First-principles data

Task: estimate the AM05 result for AuIn2Ni3 (P6/mmm).
Answer: calculated band gap 0.00 eV

Task: estimate the DFT-HSE06 result for AgCaP (P63/mmc).
Answer: calculated band gap 0.85 eV

When unstrained BeO (adamantine) is measured, the band gap is 10.5 eV (300 K).
Q: What does DFT-HSE06 give for beryllia (BeO) (P42/mnm) (+2% uniaxial strain along [110])?
A: The calculated band gap is 9.03 eV.

Measurements on unstrained WP2 (Cmc21) find a band gap of 0 eV (a metal, no gap).
Task: estimate the DFT-PBEsol result for beta-tungsten diphosphide (-1% biaxial strain in the (001) plane).
Answer: calculated band gap 0.00 eV

Q: What does DFT-HSE06 give for Zn4SeS2Te (Pmm2)?
A: The calculated band gap is 2.33 eV.

Q: What does rVV10 give for Ti2HfS6 (P-31m) (on the lattice of HfNb2S6)?
A: The calculated band gap is 0.20 eV.

Q: What does DD-r2SCANH give for ScAuS2 (R-3m)?
A: The calculated band gap is 2.23 eV.

Task: estimate the DFT-r2SCAN result for Al6GaBN8 (P-4m2) (+1% biaxial strain in the (001) plane).
Answer: calculated band gap 3.69 eV

Q: What does DFT-HSE06 give for HfZrRuZn (I4/mmm) (on the lattice of HfNbRuZn)?
A: The calculated band gap is 0.00 eV.

Q: What does DFT-HSE06 give for Cu3Rh (Cmmm)?
A: The calculated band gap is 0.00 eV.

Task: estimate the HSEsol result for AlB4N5 (Imm2) (-1% biaxial strain in the (001) plane).
Answer: calculated band gap 4.48 eV

Experimentally, unstrained Nb2O5 (U3O8 type) has a band gap of 3.3 eV.
Task: estimate the r2SCAN+rVV10 result for niobia (Nb2O5) (C2/m) (+1.6% uniaxial strain along [100], other dimensions held) (remark: doubtful: it relaxed to a cell whose proportions differ from the given one's by over 8%).
Answer: calculated band gap 2.83 eV

Task: estimate the DFT-r2SCAN result for Pd4BaO8 (R-3m) (remark: doubtful: a missing or small moment may come from starting with too little spin, or none).
Answer: calculated band gap 0.00 eV

Task: estimate the HISS+SOC result for ZnHg2MgS4 (R3m).
Answer: calculated band gap 1.97 eV

In experiments on NiS (hexagonal NiAs-type, low-temperature phase, P63/mmc), the band gap is 0.15 eV (single crystal, optical reflectivity).
Q: What does DFT-HSE06 give for NiS (R-3m)?
A: The calculated band gap is 0.00 eV.

Task: estimate the DFT-HSE06 result for SnGeO4 (Cmmm).
Answer: calculated band gap 2.93 eV

Q: What does HSE03 give for PdTl2F6 (Fm-3m) (-1.5% uniaxial strain along [110])?
A: The calculated band gap is 2.69 eV.

Task: estimate the MS-B86bl result for AlFe2Si (P4/mmm).
Answer: calculated band gap 0.00 eV

When Al0.5In0.5N (alloy, wurtzite, P63mc) is measured, the optical gap is 2.56 eV (film, sputtered on sapphire, degenerate n-type 10^20-10^21 cm-3, Burstein-Moss shifted).
Task: estimate the ωB97X result for AlInN2 (P3m1).
Answer: calculated band gap 6.98 eV

Task: estimate the DSH result for CaO2 (Immm) (-1.5% biaxial strain in the (100) plane).
Answer: calculated band gap 6.37 eV

Q: What does DFT-HSE06 give for cubic Laves phase Cr2Ta (+1.5% biaxial strain in the (111) plane)?
A: The calculated band gap is 0.00 eV.

Q: What does evGW0@r2SCAN give for InAgGeTe3S (P1)?
A: The calculated band gap is 1.57 eV.

Q: What does DFT (LDA) give for GaIn5As3P3 (P3m1)?
A: The calculated band gap is 0.00 eV.

Task: estimate the DFT-r2SCAN result for Al3Ir2 (I4/mmm).
Answer: calculated band gap 0.00 eV

Task: estimate the DFT-HSE06 result for Si2Te3S (C2).
Answer: calculated band gap 2.00 eV

Q: What does r2SCAN+D3(BJ) give for SnK2H6 (P-3m1)?
A: The calculated band gap is 1.42 eV.

Q: What does DFT-r2SCAN give for SnSi5 (Imm2) (-4.5% uniaxial strain along [001], other dimensions held)?
A: The calculated band gap is 0.20 eV.

As measured, unstrained Si (Ia-3) has a band gap of 0.03 eV (far-infrared transmission).
Task: estimate the DFT-r2SCAN result for elemental silicon (Si) (Ia-3) (+1.2% uniaxial strain along [111]).
Answer: calculated band gap 0.00 eV

Experimentally, unstrained BN (hexagonal, P63/mmc) has a band gap of 5.95 eV (single crystal, direct, estimated from experiment).
Task: estimate the DFT-HSE06 result for w-boron nitride (P63mc) (-3% uniaxial strain along [11-20]).
Answer: calculated band gap 6.39 eV

Q: What does SCAN give for Al4GaN5 (Imm2) (+0.5% uniaxial strain along [100])?
A: The calculated band gap is 3.77 eV.

Task: estimate the DFT-HSE06 result for InAuRa2O4 (P4/mmm) (+0.75% biaxial strain in the (110) plane).
Answer: calculated band gap 2.66 eV

Q: What does HSE06+D3(BJ) give for ScBi3S3Te3 (Pm)?
A: The calculated band gap is 1.23 eV.